Simulation summary

With DFT-LDA, we obtain for perovskite SrTiO3 with 1 Zn for Ti and 2 Nb for Ti in 4 formula units (lowest arrangement found, stress-free, space group P1, pseudocubic axes a ≤ b ≤ c) (remark: not checked against measurements) a lattice parameter a of 3.919 Å, a unit cell parameter b of 3.929 Å, a length of lattice vector c of 3.930 Å, a V<sub>f</sub>.u. of 60.51 Å^3, a mean octahedron–anion–octahedron bond angle of 162.7 degrees and a largest departure of a unit-cell angle from 90° of 0.2 degrees.

Calculations on orthorhombic Pca2_1 ZrO<sub>2</sub> with Al and Gd on 6.25% and 6.25% of the cation sites and compensating V_O on 3.12% of the O sites (zero stress, one Zr<sub>28</sub>Al<sub>2</sub>Gd<sub>2</sub>O<sub>62</sub> special quasirandom structure (SQS)) with HSE06 hybrid DFT (remark: not checked against measurements; a more distorted form of the stress-free polar phase is lower) yield a lattice parameter a of 5.292 Å, a b-axis lattice parameter of 5.071 Å and a unit-cell dimension along the c axis of 5.096 Å.

With HSE06 hybrid DFT, we obtain for wurtzite AlN with Nd on 4.17% of the cation sites (stress-free, one quasi-random Al46Nd2N48 cell) (remark: not checked against measurements) a lattice parameter a of 3.138 Å and a unit-cell dimension along the c axis of 5.016 Å.

Calculations on rock salt-type GaN:Zn,Hf (25% Zn, 25% Hf, relative to all cations) (zero stress, one Ga<sub>24</sub>Zn<sub>12</sub>Hf<sub>12</sub>N<sub>48</sub> special quasirandom structure (SQS)) with r2SCAN+rVV10 (remark: not checked against measurements) yield a lattice parameter a of 4.349 Å.

With DFT-LDA, we obtain for La-substituted AlN in the layered hexagonal phase, kept flat, with La at 16.7% cation-site occupancy (lattice-matched in plane to wurtzite (0001), biaxially strained by -2%, one SQS supercell (Al<sub>40</sub>La<sub>8</sub>N<sub>48</sub>)) (remark: not checked against measurements) a lattice parameter a of 3.160 Å and a unit-cell dimension along the c axis of 5.432 Å.

Calculations on Er-doped polar orthorhombic Hf<sub>0.5</sub>Zr<sub>0.5</sub>O<sub>2</sub> (Pca2₁) with Er on 18.8% of cation sites and charge-compensating vacancies on 4.69% of O sites (zero stress, one Hf<sub>13</sub>Zr<sub>13</sub>Er<sub>6</sub>O<sub>61</sub> special quasirandom structure (SQS)) with DFT-LDA (remark: not checked against measurements; the polar phase is strongly distorted; a more distorted form of the stress-free polar phase is lower) yield a lattice parameter a of 5.174 Å, a b-axis lattice parameter of 5.072 Å and a unit-cell dimension along the c axis of 5.071 Å.

Calculations on orthorhombic Pca2_1 Hf<sub>0.5</sub>Zr<sub>0.5</sub>O<sub>2</sub> with La and Ga on 6.25% and 6.25% of the cation sites and compensating V_O on 3.12% of the O sites (zero stress, one Hf<sub>14</sub>Zr<sub>14</sub>La<sub>2</sub>Ga<sub>2</sub>O<sub>62</sub> special quasirandom structure (SQS)) with r2SCAN meta-GGA (remark: not checked against measurements) yield a lattice parameter a of 5.279 Å, a b-axis lattice parameter of 5.055 Å and a unit-cell dimension along the c axis of 5.127 Å.

With GGA-PBEsol, we obtain for cubic rocksalt (B1) GaN with 8.33% lutetium substitution on the cation sublattice (zero stress, one Ga<sub>44</sub>Lu<sub>4</sub>N<sub>48</sub> special quasirandom structure (SQS)) (remark: not checked against measurements) a lattice parameter a of 4.273 Å.

Calculations on o-Hf<sub>0.5</sub>Zr<sub>0.5</sub>O<sub>2</sub> (Pca2₁, polar) ((111) film, -1% epitaxial strain, one Hf<sub>16</sub>Zr<sub>16</sub>O<sub>64</sub> SQS supercell) with GGA-PBEsol (remark: not checked against measurements) yield a lattice parameter a of 5.217 Å, a b-axis lattice parameter of 5.017 Å and a unit-cell dimension along the c axis of 5.040 Å.

Calculations on polar orthorhombic (Pca21) ZrO2 with Sn on 3.12% of the cation sites (stress-free, one quasi-random Zr31SnO64 cell) with GGA-PBEsol (remark: not checked against measurements) yield a lattice parameter a of 5.260 Å, a b-axis lattice parameter of 5.050 Å and a unit-cell dimension along the c axis of 5.072 Å.

In experiments on Ni2Ga3 (P-3m1), a = 4.054, c = 4.882 Å (β', trigonal or hexagonal). With GGA-PBEsol, we obtain for Ni<sub>2</sub>Ga<sub>3</sub> [P-3m1] a lattice parameter a of 4.012 Å and a length of lattice vector c of 4.845 Å.

Calculations on hexagonal layered AlN with the atomic layers fixed flat (in-plane lattice fixed to that of wurtzite (0001) at -1% biaxial strain) with r2SCAN meta-GGA (remark: not checked against measurements) yield a lattice parameter a of 3.076 Å and a unit-cell dimension along the c axis of 4.462 Å.

Calculations on perovskite SrTiO3 ((001) film clamped to the lattice of SrMoO3, space group Ima2, pseudocubic axes a ≤ b) with DFT-LDA (remark: not checked against measurements) yield a lattice parameter a of 3.919 Å, a unit cell parameter b of 3.919 Å, a length of lattice vector c of 3.806 Å, a V<sub>f</sub>.u. of 58.45 Å^3 and a mean octahedron–anion–octahedron bond angle of 168.4 degrees.

With DFT-LDA, we obtain for wurtzite AlN alloyed with Li and Hf at 2.08% and 4.17% of the cation sites, respectively (zero stress, one Al<sub>45</sub>Hf<sub>2</sub>LiN<sub>48</sub> special quasirandom structure (SQS)) (remark: not checked against measurements) a lattice parameter a of 3.113 Å and a unit-cell dimension along the c axis of 4.949 Å.

With r2SCAN meta-GGA, we obtain for zinc blende Al0.83Sc0.17N with Lu on 4.17% of the cation sites (stress-free, one quasi-random Al38Sc8Lu2N48 cell) (remark: not checked against measurements) a lattice parameter a of 4.485 Å.

With DFT-LDA, we obtain for wurtzite AlN alloyed with Li and Hf at 4.17% and 8.33% of the cation sites, respectively (zero stress, one Al<sub>42</sub>Hf<sub>4</sub>Li<sub>2</sub>N<sub>48</sub> special quasirandom structure (SQS)) (remark: not checked against measurements) a lattice parameter a of 3.135 Å and a unit-cell dimension along the c axis of 4.962 Å.

With r2SCAN meta-GGA, we obtain for Ba-doped polar orthorhombic HfO<sub>2</sub> (Pca2₁) with Ba on 3.12% of cation sites and charge-compensating vacancies on 1.56% of O sites ((001) film, +1% epitaxial strain, one Hf<sub>31</sub>BaO<sub>63</sub> SQS supercell) (remark: not checked against measurements) a lattice parameter a of 5.322 Å, a b-axis lattice parameter of 5.083 Å and a unit-cell dimension along the c axis of 5.059 Å.

With HSE06 hybrid DFT, we obtain for orthorhombic (oIII, Pca2_1) Hf<sub>0.75</sub>Zr<sub>0.25</sub>O<sub>2</sub> with 1.56% of its oxygen sites left vacant without charge compensation (zero stress, one Hf<sub>24</sub>Zr<sub>8</sub>O<sub>63</sub> special quasirandom structure (SQS)) (remark: not checked against measurements) a lattice parameter a of 5.250 Å, a b-axis lattice parameter of 5.040 Å and a unit-cell dimension along the c axis of 5.060 Å.

Calculations on wurtzite ZnS with Mg on 8.33% of the cation sites (stress-free, one quasi-random Zn44Mg4S48 cell) with r2SCAN meta-GGA (remark: not checked against measurements) yield a lattice parameter a of 3.824 Å and a unit-cell dimension along the c axis of 6.267 Å.

Calculations on planar-constrained hexagonal h-GaN with 8.33% of the cations replaced by Ca and 8.33% by Hf (zero stress, one Ga<sub>40</sub>Ca<sub>4</sub>Hf<sub>4</sub>N<sub>48</sub> special quasirandom structure (SQS)) with DFT-LDA (remark: not checked against measurements) yield a lattice parameter a of 3.376 Å and a unit-cell dimension along the c axis of 4.618 Å.

With r2SCAN meta-GGA, we obtain for zinc blende Al0.83Sc0.17N with In on 12.5% of the cation sites (stress-free, one quasi-random Al34Sc8In6N48 cell) (remark: not checked against measurements) a lattice parameter a of 4.529 Å.

With GGA-PBEsol, we obtain for wurtzite AlN alloyed with Zn and Sn at 4.17% and 4.17% of the cation sites, respectively (zero stress, one Al<sub>44</sub>Zn<sub>2</sub>Sn<sub>2</sub>N<sub>48</sub> special quasirandom structure (SQS)) (remark: not checked against measurements) a lattice parameter a of 3.133 Å and a unit-cell dimension along the c axis of 5.024 Å.

With DFT-LDA, we obtain for a superlattice built from repeated rutile TiO<sub>2</sub>/SiO<sub>2</sub> (100) bilayers (layer thicknesses of 3 and 3 cation planes, stress-free P2/m structure, axes labeled as in ideal rutile) (remark: not checked against measurements) a lattice parameter a of 4.424 Å, a unit cell parameter b of 4.310 Å, a length of lattice vector c of 2.789 Å, a V<sub>f</sub>.u. of 26.59 Å^3 and a largest departure of a unit-cell angle from 90° of 0.2 degrees.

Calculations on wurtzite AlN alloyed with Mg and Mo at 12.5% and 4.17% of the cation sites, respectively (zero stress, one Al<sub>40</sub>Mg<sub>6</sub>Mo<sub>2</sub>N<sub>48</sub> special quasirandom structure (SQS)) with DFT-LDA (remark: not checked against measurements) yield a lattice parameter a of 3.141 Å and a unit-cell dimension along the c axis of 4.955 Å.

Calculations on cubic rocksalt (B1) Al<sub>0.83</sub>Sc<sub>0.17</sub>N with 2.08% yttrium substitution on the cation sublattice (zero stress, one Al<sub>39</sub>Sc<sub>8</sub>YN<sub>48</sub> special quasirandom structure (SQS)) with GGA-PBEsol (remark: not checked against measurements) yield a lattice parameter a of 4.155 Å.

With HSE06 hybrid DFT, we obtain for wurtzite AlN alloyed with Zn and Hf at 25% and 25% of the cation sites, respectively (zero stress, one Al<sub>24</sub>Zn<sub>12</sub>Hf<sub>12</sub>N<sub>48</sub> special quasirandom structure (SQS)) (remark: not checked against measurements) a lattice parameter a of 3.288 Å and a unit-cell dimension along the c axis of 5.059 Å.

Calculations on La-doped wurtzite GaN with La on 33.3% of cation sites (zero stress, one Ga<sub>32</sub>La<sub>16</sub>N<sub>48</sub> special quasirandom structure (SQS)) with r2SCAN meta-GGA (remark: not checked against measurements) yield a lattice parameter a of 3.445 Å and a unit-cell dimension along the c axis of 5.532 Å.

With DFT-LDA, we obtain for Y-substituted GaN in the layered hexagonal phase, kept flat, with Y at 16.7% cation-site occupancy (zero stress, one Ga<sub>40</sub>Y<sub>8</sub>N<sub>48</sub> special quasirandom structure (SQS)) (remark: not checked against measurements) a lattice parameter a of 3.397 Å and a unit-cell dimension along the c axis of 4.682 Å.

Calculations on In-substituted AlN (layered hexagonal, no buckling allowed, 16.7 cation% In in total, packed plane by plane into adjoining basal planes) (Al<sub>40</sub>In<sub>8</sub>N<sub>48</sub> supercell, zero stress) with r2SCAN meta-GGA (remark: not checked against measurements) yield a lattice parameter a of 3.376 Å and a unit-cell dimension along the c axis of 4.336 Å.

Experimentally, CaPdIn2 (Cmcm) has a = 4.444, b = 10.38, c = 7.813 Å (single crystal, single-crystal X-ray diffraction, on the paper's own axes). Calculations on CaPdIn<sub>2</sub> [Cmcm] (cell edges ordered a < c < b) with r2SCAN meta-GGA yield a lattice parameter a of 4.475 Å, a unit-cell parameter b of 10.411 Å and a length of lattice vector c of 7.807 Å.

Calculations on a superlattice built from repeated rutile TiO<sub>2</sub>/SiO<sub>2</sub> (110) bilayers (1 and 3 cation planes in turn, stress-free, space group Pmm2, the ideal rutile cell's axes a ≤ b) with r2SCAN+rVV10 (remark: not checked against measurements) yield a lattice parameter a of 4.304 Å, a unit cell parameter b of 4.304 Å, a length of lattice vector c of 2.734 Å, a V<sub>f</sub>.u. of 25.32 Å^3 and a largest departure of a unit-cell angle from 90° of 0.1 degrees.

Calculations on the polar Pca2₁ phase of ZrO<sub>2</sub> with 6.25 cat.% Al and F on 3.12% of anion sites (zero stress, one Zr<sub>30</sub>Al<sub>2</sub>O<sub>62</sub>F<sub>2</sub> special quasirandom structure (SQS)) with GGA-PBEsol (remark: not checked against measurements) yield a lattice parameter a of 5.262 Å, a b-axis lattice parameter of 5.033 Å and a unit-cell dimension along the c axis of 5.061 Å.